When La2Pt3P [Fmmm, #69] is calculated with r2SCAN meta-GGA, the volume is 22.1 A^3/atom.
When Cd2SnGeP4 [I-4] is calculated with HSE06 hybrid DFT, the volume is 24.0 A^3/atom.
When Pt2HfIn [Fm-3m, #225] is calculated with r2SCAN meta-GGA, the volume is 17.8 A^3/atom.
We ran HSE06 hybrid DFT on In2GeTe [I-42d] and found that its volume is 32.8 A^3/atom.
We ran rev-vdW-DF2 on orthorhombic CuS [Cmcm, #63] and found that its volume is 16.9 A^3/atom. When it is measured, the volume is 16.71 Å³/atom (8 K, diffraction).
We ran r2SCAN+rVV10 on BiCuS [Pnma, #62] and found that its volume is 23.4 A^3/atom.
When Ti3C2Sb [P6_3/mmc, #194] is calculated with r2SCAN meta-GGA, the volume is 13.2 A^3/atom.
When Zr4NbTe4 [I4/m, #87] is calculated with r2SCAN meta-GGA, the volume is 24.9 A^3/atom.
When columbite-type SnO2 is calculated with r2SCANh, the volume is 11.7 A^3/atom. In experiments on SnO2 (P42/mnm), the volume is 11.91 Å³/atom (diffraction).
When columbite-type ZnV2O6 is calculated with r2SCAN+U, the volume is 10.0 A^3/atom. Experiment gives ZnV2O6 (C2) a volume of 11.07 Å³/atom (diffraction).
When Y2AlS [Cmcm] is calculated with r2SCAN meta-GGA, the volume is 23.1 A^3/atom.
When zircon-type ErVO4 is calculated with r2SCAN+U, the volume is 12.9 A^3/atom. As measured, it has a volume of 13.17 Å³/atom (diffraction).
When LaRhGa2 [Cmcm] is calculated with r2SCAN meta-GGA, the volume is 20.1 A^3/atom.
When LaIrAs [I4_1md, #109] is calculated with r2SCAN+rVV10, the volume is 21.9 A^3/atom.
When SrCaTiNbO6 [F-43m, #216] is calculated with r2SCAN meta-GGA, the volume is 12.3 A^3/atom.
We ran r2SCAN meta-GGA on Sr2ThO4 [Pbam] and found that its volume is 17.1 A^3/atom.